Calculated properties

When Ag₂CuSn (P2₁/m, monoclinic) is calculated with DFT-PBEsol, the volume is 16.8 A^3/atom.
When L12 ScIr₃ is calculated with PET-OMat-S (machine-learned potential), the volume is 15.4 A^3/atom.
When Fe₂Ni₅ (C2/m, monoclinic) ((001) biaxial strain, ε = +4.5%) is calculated with MEAM (force field), the volume is 11.8 A^3/atom.
When C15 CaPd₂ (Fd3̄m, cubic) is calculated with DFT-PBE, the volume is 19.3 A^3/atom.
We ran DFT-r2SCAN on SrLaCuO4 (I4mm) (-1.5% biaxial strain in the (001) plane) and found that its volume is 13.0 A^3/atom.
When Pb₃CdS₄ (Pmmm, orthorhombic) ((001) biaxial strain, ε = -1%) is calculated with revPBE, the volume is 25.9 A^3/atom.
We ran DFT-PBE on Pb₂SnTiO₆ (Amm2, orthorhombic) and found that its volume is 15.0 A^3/atom.
We ran MACE-MPA-0 (machine-learned potential) on Ca₂GeO₄ (Pbam, orthorhombic) and found that its volume is 12.3 A^3/atom. Experiment gives Ca2GeO4 (Pnma) a volume of 14.46 Å³/atom (295 K, diffraction).